formula  symmetry  system  experiment  method  remark  result
(11-20)-oriented ordered Ga0.2Al0.8P surface  R3m  5.8 Å thick film  -  PBE+D4  -  calculated bandgap 0.4 eV
Si2CGe  Pmn21  -  -  PBEsol  -  cell length a 3.261 Å; cell parameter along the b axis 6.460 Å; cell parameter along the c axis 5.567 Å; mass density 3.988 g/cm^3; average nearest-neighbor distance 2.029 Å; shortest interatomic contact 1.922 Å
FeB-type TiSi  Pnma  -  -  PBE  -  N(E) within ~0.2 eV of E_F 0.311 states/eV per atom
Si3C  R3m  (11-20) surface, 9.9 Å film  -  WC  -  N(E) within ~0.2 eV of E_F 0.294 states/eV per atom
AgLi2Sb  Cmcm  tellurium substitutional on antimony, site fraction 1/8  -  PBE  -  cell length a 8.107 Å; cell parameter along the b axis 7.337 Å; cell parameter along the c axis 5.574 Å; ⟨d⟩ from the doped site to its 10 NNs 3.049 Å; relative change in volume per atom -0.038 %
Bi2CuLiO6  R32  -  -  WC  -  formation energy from the elements -1.0 eV/atom
zinc-blende GaN  F-43m  (110) surface, 9.5 Å film  -  PBEsol  -  E_surf 1.9 J m⁻²
ordered Al0.25In0.75Se  -  two-dimensional structure  -  HSE06  doubtful  IP 5.9 eV
ordered GaSe0.75S0.25  P3m1  biaxially strained by +2% in the (0001) plane  -  r²SCAN+D3(BJ)  -  calculated largest energy gap near the Fermi level 0.908 eV; calculated highest occupied to lowest unoccupied eigenvalue gap 0.908 eV
(110)-oriented B1 InN surface  -  11.5 Å thick film  -  PBE+D3  -  E_vac − E_F 4.3 eV
MoS4Se2W2  Cm  two-dimensional structure, 1 ML  -  r²SCAN+rVV10  doubtful  electron affinity 4.2 eV
BN  P-6m2  sheet, 2 layers  -  r²SCAN+rVV10  doubtful  IP 6.1 eV
Be9GaMg2  P-62m  -  -  PET-OMAD-S (machine-learned potential)  -  bulk modulus 88 GPa
O2Rb2Sn  P212121  -  volume = 24.10 Å³/atom (diffraction)  PBE  -  mean atomic volume 26 A^3/atom
3C-SiC  F-43m  -  a = 4.348 Å (cubic), density = 3.18 g/cm³ (β, 298 K, whisker)  r2SCAN  -  cell length a 4.355 Å; mass density 3.224 g/cm^3; average nearest-neighbor distance 1.886 Å; mean Si–neighbor distance (4 nearest neighbors) 1.886 Å
CuNiTi  I4mm  -  -  PBE  -  cell length a 3.136 Å; cell parameter along the c axis 7.942 Å; mass density 7.231 g/cm^3; average nearest-neighbor distance 2.554 Å; shortest interatomic contact 2.542 Å